First-principles data

We ran r2SCAN+SOC on VAu (space group P4/mmm) (remark: not the ground state; doubtful: it includes the strain energy of another functional's geometry) and found that its heat of formation is 0.0 eV atom⁻¹.
When K2ZrF4Br2 (space group I4/mmm) is calculated with LDA, the K0 is 26 GPa.
We ran PBEsol on ScAgV2O7 (space group C2) (-1.6% uniaxial strain along [100]) and found that its V/N is 14 Å3/atom.
When In2PAs (space group Pm) is calculated with HSE06, the calculated bandgap is 0.9 eV.
When CsBiSe2 (space group R3m) is calculated with LDA, the K0 is 39 GPa.
We ran r²SCAN on Zr2Zn3Al3 (space group Pmmm) (+1.5% biaxial strain in the (100) plane, other dimensions held) and found that its ⟨dNN⟩ is 2.870 Å, its shortest bond length from Zn to its first coordination sphere is 2.863 Å and its longest Zn–neighbour distance in the first coordination sphere is 2.919 Å.
When SrInSn4 (space group Immm) is calculated with r²SCAN, the heat of formation is -0.3 eV atom⁻¹.
We ran PBEsol on FeSi-type CoGe (-1.2% biaxial strain in the (001) plane) and found that its V/N is 12 Å3/atom.
We ran mBEEF on Mo4CoNi3Si4 (space group Pm) and found that its density of states within about 0.4 eV of the Fermi energy is 0.721 states/eV per atom.
When B2 IrAl (-0.75% biaxial strain in the (111) plane) is calculated with optB88-vdW (remark: doubtful), the Fermi-surface average of vF is 3.786 10⁵ m/s.
When Zn3InAlS6 (space group R3) (on the lattice of Zn3InAlSe6) is calculated with TASK, the calculated lowest direct bandgap is 3.075 eV.
When Pt5Pd2Zn (space group I4/mmm) (+1.2% biaxial strain in the (100) plane) is calculated with PBEsol, the density of states within about 0.2 eV of the Fermi energy is 0.998 states/eV per atom, the ΔE vs. the undeformed cell is 2.801 meV atom⁻¹ and the mean in-plane stress σ∥ (positive = tensile) is 2.561 GPa.
We ran r2SCAN-L on Pt7In3 (space group C2/m) (+1.6% uniaxial strain along [010]) and found that its density of states within about 0.2 eV of the Fermi energy is 0.526 states/eV per atom.
When Zr4P (space group Pm-3m) is calculated with LDA (VWN), the density of states within about 0.2 eV of the Fermi energy is 1.149 states/eV per atom.
When UOsGa5 (space group P4/mmm) is calculated with r²SCAN, the total magnetic moment per atom is 0.0 μB/atom.
We ran HSE06 on Cu4InSn2Sb (space group Pmm2) and found that its heat of formation is 0.0 eV atom⁻¹.
We ran MACE-MPA-0 (machine-learned potential) on NaCdBr3 (space group R-3) (remark: without LO-TO splitting) and found that its highest Γ-point phonon frequency is 147 1/cm.
Experiment gives CuCN2 (Cmcm) a volume of 10.86 Å³/atom (diffraction). When CuCN2 (space group P63/mmc) is calculated with r2SCAN-L, the V/N is 10 Å3/atom.
We ran AM05 on Co2ZnSn4 (space group R-3m) (remark: doubtful: it includes the strain energy of another functional's geometry) and found that its heat of formation is -0.1 eV atom⁻¹.
When Ni3InSnS2 (space group R-3m) is calculated with r2SCAN+SOC, the V/N is 16 Å3/atom.
We ran MACE-MPA-0 (machine-learned potential) on Sr2ScIn3O8 (space group R-3m) and found that its shear modulus (VRH average) is 33.29 GPa, its aggregate Young's modulus Y (VRH) is 91.13 GPa, its C11 is 179.2 GPa, its C12 is 96.48 GPa, its C13 is 78.25 GPa and its C33 is 179.4 GPa.
When SnGeSi6 (space group I-4) (+2.4% biaxial strain in the (100) plane, other dimensions held) is calculated with HSE06, the ⟨dNN⟩ is 2.426 Å, the shortest bond length from Sn to its first coordination sphere is 2.596 Å and the longest Sn–neighbour distance in the first coordination sphere is 2.597 Å.
We ran r²SCAN on Co5Ir (space group P4/mmm) and found that its density of states within about 0.2 eV of the Fermi energy is 0.854 states/eV per atom, its spin polarization around the Fermi energy is -60.40 % and its maximum atom-resolved spin moment is 2.013 Bohr magnetons.
We ran TPSSh on hexagonal perovskite BaNiO3 and found that its calculated lowest direct bandgap is 2.619 eV.
We ran HISS on CoNi4Cu4In3 (space group P3m1) (at 3 GPa) and found that its density of states within about 0.4 eV of the Fermi energy is 0.281 states/eV per atom, its spin polarization around the Fermi energy is -7.40 % and its maximum atom-resolved spin moment is 2.059 Bohr magnetons.
We ran LDA on C18H12N4 (space group P-1) (at 2 GPa) and found that its directionally averaged hole effective mass (harmonic mean) is 0.583 m₀.
When C6Al2Cl10N2S4 (space group P-1) (at 1 GPa) is calculated with r2SCAN+D3(BJ), the lowest optical phonon frequency at Γ (imaginary shown as negative) is 37.13 1/cm.
When In4AlSb4As (space group I-4m2) is calculated with MACE-MPA-0 (machine-learned potential), the heat of formation is -0.1 eV atom⁻¹.
When bcc Ar (space group Im-3m) is calculated with rVV10, the V/N is 34 Å3/atom.
We ran evGW0@r2SCAN on Pb6CdSe7 (space group I4/mmm) and found that its calculated bandgap is 0.9 eV.
When Mg2AgO6Br (space group R3) is calculated with PBEsol+D3(BJ) (remark: doubtful: it includes the strain energy of another functional's geometry), the heat of formation is -1.0 eV atom⁻¹.
When SrMg5Te6 (space group C2/m) is calculated with HSE06, the calculated lowest direct bandgap is 1.996 eV and the directionally averaged hole effective mass (harmonic mean) is 0.320 m₀.